{"formula": "LuGe", "sg": "#63", "xc": "r2SCAN", "net spin moment [μ_B/atom]": 0.0}
{"formula": "Fe10O11", "sg": "#2", "xc": "r²SCAN+U", "E(trial's own order) − E(lowest order found, collinear or not) [meV per magnetic atom]": 0.0, "non-collinear energy gain ΔE at fixed cell and atomic positions [meV per magnetic atom]": 0.0, "E(lowest collinear) − E(noncollinear) [meV per magnetic atom]": 0.0, "energy lowering from the most stable planar or collinear to a non-coplanar spin structure [meV per magnetic atom]": 0.0, "stabilisation of the most favourable collinear or non-collinear magnetic structure with respect to FM [meV per magnetic atom]": 54, "magnetization allowing for noncollinear spins [T]": 0.00}
{"formula": "byströmite (MgSb2O6)", "xc": "r2SCAN", "cell volume per atom [Å3/atom]": 11, "lab value": "volume = 10.97 Å³/atom (diffraction)"}
{"formula": "SmMn7O12", "sg": "#204", "case": "(321) surface", "xc": "r2SCAN", "surface energy γ [J/m²]": 1.3}
{"formula": "cubic quadruple perovskite NdMn7O12", "xc": "r2SCAN", "remark": "4f moments left out", "net spin moment [μ_B/atom]": 1.4}
{"formula": "Ca3NBr3", "sg": "#11", "xc": "diffusion Monte Carlo on cohesion (with LDA's fixed nodes, against r²SCAN+rVV10)", "diffusion Monte Carlo correction to the cohesive energy [eV per atom]": -0.20}
{"formula": "MgAlH5", "sg": "C2221", "xc": "r2SCAN", "mass density [g/cm^3]": 1.50, "energy relative to competing phases [meV/atom]": 9, "energy of cohesion [eV per atom]": 2.57}
{"formula": "BaGa2SiS6", "sg": "P1", "case": "no spin", "xc": "HSE06", "formation energy per atom [eV per atom]": -1.2}
{"formula": "Hf2NiP", "sg": "#11", "case": "(100) surface, no spin", "xc": "r2SCAN", "surface energy γ [J/m²]": 2.1}
{"formula": "LuTa7O19", "sg": "#188", "case": "(10-12) surface", "xc": "r2SCAN", "surface energy γ [J/m²]": 1.2}
{"formula": "Y4Ni2Zn3", "sg": "#10", "case": "(10-1) surface, no spin", "xc": "r2SCAN", "WF [eV]": 3.6}
{"formula": "TlCuMnS2", "sg": "I-4m2", "xc": "r2SCAN", "mass density [g/cm^3]": 6.24, "energy relative to competing phases [meV/atom]": -13, "energy of cohesion [eV per atom]": 3.70}